DFT results

Tellurium substituting for selenium (site 5 of 6) in ordered SnS0.5Se1.5 (space group P1) (sublattice concentration 1/12) was studied in r²SCAN+D3(BJ), where its length of lattice vector a equals 3.807 Å, its b-axis lattice constant equals 6.581 Å, its length of lattice vector c equals 13.03 Å, its average distance from the dopant site to its 3 nearest neighbors equals 2.875 Å and its lattice volume change on a per-atom basis equals 1.958 %.
Strontium substituting for potassium in ordered K0.5Na0.5C (space group Pnma) (sublattice concentration 1/8) was studied in r2SCAN, where its length of lattice vector a equals 7.271 Å, its b-axis lattice constant equals 5.433 Å, its length of lattice vector c equals 7.629 Å, its average distance from the dopant site to its 12 nearest neighbors equals 3.148 Å and its lattice volume change on a per-atom basis equals -1.454 %.
Germanium substituting for indium in AlIn2Te4 (space group I-42m) (sublattice concentration 1/8) was studied in PBEsol, where its length of lattice vector a equals 6.923 Å, its length of lattice vector c equals 9.844 Å, its average distance from the dopant site to its 4 nearest neighbors equals 2.853 Å and its lattice volume change on a per-atom basis equals -0.455 %.
Within r2SCAN, ZnCo2Ti3 (space group P4/mmm) is found to have a length of lattice vector a of 3.011 Å, a length of lattice vector c of 9.021 Å, a mass density of 6.635 g/cm^3, an average nearest-neighbor distance of 2.583 Å and an avg. distance from Co to its 8 NNs of 2.564 Å.
Cadmium substituting for scandium in TaScLa2O7 (space group Imma) (sublattice concentration 1/4) was studied in r2SCAN, where its length of lattice vector a equals 7.499 Å, its b-axis lattice constant equals 7.625 Å, its length of lattice vector c equals 10.74 Å, its average distance from the dopant site to its 6 nearest neighbors equals 2.247 Å and its lattice volume change on a per-atom basis equals 0.966 %.
MgPt3 (space group I4/mmm) was studied in r2SCAN, where its length of lattice vector a equals 3.952 Å and its length of lattice vector c equals 15.61 Å.
Experiment gives CdSiP2 (I-42d) a = 5.68, c = 10.431 Å (chalcopyrite). CdSiP2 (cadmium silicon diphosphide) (space group I-42d) was studied in r2SCAN, where its length of lattice vector a equals 5.697 Å and its length of lattice vector c equals 10.47 Å.
Within r2SCAN, zirconium substituting for scandium (10-fold site) in Zn5PdSc2 (space group P2_1/m) (sublattice concentration 1/8) is found to have a length of lattice vector a of 3.534 Å, a b-axis lattice constant of 9.045 Å, a length of lattice vector c of 8.546 Å, an average distance from the dopant site to its 10 nearest neighbors of 2.856 Å and a lattice volume change on a per-atom basis of 0.041 %.
Hafnium substituting for zirconium in In2AgZr (space group P4/mmm) (sublattice concentration 1/8) was studied in r2SCAN, where its length of lattice vector a equals 4.429 Å, its length of lattice vector c equals 4.230 Å, its average distance from the dopant site to its 12 nearest neighbors equals 3.074 Å and its lattice volume change on a per-atom basis equals -0.236 %.
Within r2SCAN, InSc2N3 (space group P4/nmm) is found to have a length of lattice vector a of 3.224 Å, a length of lattice vector c of 13.72 Å, a mass density of 5.745 g/cm^3, an average nearest-neighbor distance of 2.244 Å and a shortest interatomic distance of 2.211 Å.
ScYN2 (space group C2) was studied in r2SCAN, where its length of lattice vector a equals 5.773 Å, its b-axis lattice constant equals 9.991 Å and its length of lattice vector c equals 5.768 Å.
K substituting for Ba in BaP3 (space group P21/c) (1 in 8) was studied in r2SCAN, where its length of lattice vector a equals 6.559 Å, its b-axis lattice constant equals 7.749 Å, its length of lattice vector c equals 8.254 Å, its average distance from the dopant site to its 10 nearest neighbors equals 3.438 Å and its lattice volume change on a per-atom basis equals -0.297 %.
Within r2SCAN, AlIn4PSb4 (space group Cm) is found to have a length of lattice vector a of 14.79 Å, a b-axis lattice constant of 4.491 Å and a length of lattice vector c of 11.00 Å.
Within r2SCAN, selenium substituting for sulfur in Cd3BeS4 (space group P-43m) (sublattice concentration 1/16) is found to have a length of lattice vector a of 5.632 Å, a mean distance between the dopant and the closest atom of 2.288 Å and a lattice volume change on a per-atom basis of 0.894 %.
Within r2SCAN, Pd7MgTe2 (space group Fmmm) is found to have a length of lattice vector a of 5.672 Å, a b-axis lattice constant of 5.675 Å and a length of lattice vector c of 22.21 Å.
Zr2Hf3Se6Te4 (space group P3m1) was studied in r²SCAN+D3(BJ), where its length of lattice vector a equals 3.839 Å and its length of lattice vector c equals 32.23 Å.
Within PBEsol, bismuth substituting for titanium (3-fold site) in Ti8CN4 (space group R-3m) (sublattice concentration 1/16) is found to have a length of lattice vector a of 5.946 Å, a length of lattice vector c of 15.14 Å, an average distance from the dopant site to its 3 nearest neighbors of 2.744 Å and a lattice volume change on a per-atom basis of 4.054 %.
Manganese substituting for ruthenium in Al3Ru4Ti (space group I4/mmm) (sublattice concentration 1/16) was studied in r2SCAN, where its length of lattice vector a equals 4.262 Å, its length of lattice vector c equals 12.00 Å, its average distance from the dopant site to its 14 nearest neighbors equals 2.810 Å and its lattice volume change on a per-atom basis equals 0.478 %.
Copper substituting for calcium in fluorite calcium difluoride (sublattice concentration 1/16) was studied in r2SCAN, where its length of lattice vector a equals 5.412 Å, its average distance from the dopant site to its 8 nearest neighbors equals 2.245 Å and its lattice volume change on a per-atom basis equals -1.493 %.
Rh4ScLa2Si3 (space group C222) was studied in r2SCAN, where its length of lattice vector a equals 5.879 Å, its b-axis lattice constant equals 5.880 Å and its length of lattice vector c equals 10.60 Å.
Boron substituting for carbon (next to 2 Si and 2 Ti) in Ti2Si3C5 (space group I-4m2) (sublattice concentration 1/25) was studied in HSE06, where its length of lattice vector a equals 3.155 Å, its length of lattice vector c equals 22.93 Å, its average distance from the dopant site to its 4 nearest neighbors equals 2.058 Å and its lattice volume change on a per-atom basis equals 0.751 %.
Hf3N (space group R-3c) was studied in r2SCAN, where its length of lattice vector a equals 5.561 Å, its length of lattice vector c equals 15.54 Å, its mass density equals 13.16 g/cm^3, its average nearest-neighbor distance equals 2.235 Å and its shortest interatomic distance equals 2.235 Å.
Within r2SCAN, gallium substituting for germanium (site 2 of 3) in Nb3Ti3Ge4 (space group C2) (sublattice concentration 1/12) is found to have a length of lattice vector a of 9.638 Å, a b-axis lattice constant of 9.674 Å, a length of lattice vector c of 3.496 Å, an average distance from the dopant site to its 9 nearest neighbors of 2.663 Å and a lattice volume change on a per-atom basis of -0.035 %.
Within r2SCAN, arsenic substituting for oxygen (site 2 of 3) in zinkosite (anhydrous zinc sulfate) (3.12% As substitution) is found to have a length of lattice vector a of 8.786 Å, a b-axis lattice constant of 6.882 Å, a length of lattice vector c of 4.789 Å, a mean distance between the dopant and the closest atom of 2.214 Å and a lattice volume change on a per-atom basis of 6.035 %.
Within PBEsol, lanthanum substituting for barium (9-fold site) in Sn3Al2Ba3 (space group P2_1/m) (sublattice concentration 1/12) is found to have a length of lattice vector a of 4.819 Å, a b-axis lattice constant of 16.12 Å, a length of lattice vector c of 6.808 Å, an average distance from the dopant site to its 9 nearest neighbors of 3.433 Å and a lattice volume change on a per-atom basis of -1.189 %.
Within HSE06, CdMg5S6 (space group C2/m) is found to have a length of lattice vector a of 6.425 Å, a b-axis lattice constant of 11.12 Å, a length of lattice vector c of 6.423 Å, a mass density of 3.272 g/cm^3, an average nearest-neighbor distance of 2.588 Å and a cell angle beta (conventional cell) of 109.5 deg.
Chromium substituting for gallium in α-gallia (sublattice concentration 1/16) was studied in r2SCAN, where its length of lattice vector a equals 4.986 Å, its length of lattice vector c equals 13.45 Å, its average distance from the dopant site to its 6 nearest neighbors equals 1.994 Å and its lattice volume change on a per-atom basis equals 0.083 %.
In the lab, SnNb2O6 (C2/c) shows a = 17.12 Å (film, 20 nm, X-ray diffraction, on the paper's own axes). SnNb2O6 (space group C2/c) was studied in r2SCAN, where its length of lattice vector a equals 17.17 Å, its b-axis lattice constant equals 4.891 Å, its length of lattice vector c equals 5.587 Å and its cell angle beta (conventional cell) equals 91.42 deg.
Within PBEsol, MgYSc2Cu4 (space group R-3m) is found to have a length of lattice vector a of 4.542 Å and a length of lattice vector c of 23.01 Å.
Within PBEsol, hafnium substituting for zirconium in TiZrGe2Te2 (space group P4mm) (sublattice concentration 1/4) is found to have a length of lattice vector a of 3.787 Å, a length of lattice vector c of 8.323 Å, an average distance from the dopant site to its 9 nearest neighbors of 2.911 Å and a lattice volume change on a per-atom basis of -0.224 %.
Within r²SCAN+rVV10, Zr2Ti2Se7Te (space group Pm) is found to have a length of lattice vector a of 6.416 Å, a b-axis lattice constant of 3.701 Å, a length of lattice vector c of 12.48 Å, a mass density of 5.372 g/cm^3, an average nearest-neighbor distance of 2.609 Å and a cell angle beta (conventional cell) of 90.09 deg.
Within r2SCAN, lithium substituting for beryllium (site 1 of 2) in BeAs2 (space group C2/c) (6.25% Li substitution) is found to have a length of lattice vector a of 10.69 Å, a b-axis lattice constant of 10.73 Å, a length of lattice vector c of 8.414 Å, an average distance from the dopant site to its 4 nearest neighbors of 2.369 Å and a lattice volume change on a per-atom basis of 0.948 %.